Computed values

Within PBE, scandium orthoniobate (Cmmm) is found to have a calculated direct band gap of 2.187 eV. Experimentally, ScNbO4 (monoclinic wolframite-type, P2/c) has a band gap of 4.8 eV (powder, UV-vis diffuse reflectance).

SnZrPb2O6 (P4mm) was studied in RPBE, where its calculated direct band gap equals 2.658 eV.

Within MS2, Ti2ZrHfO8 (Cmm2) (+0.5% uniaxial strain along [100]) is found to have a calculated direct band gap of 2.780 eV.

strontium titanium oxide (Amm2) was studied in GW (G0W0@PBE), where its calculated direct band gap equals 4.025 eV. Experiment gives SrTiO3 (cubic perovskite, Pm-3m) a smallest direct gap of 3.75 eV (Γ-Γ).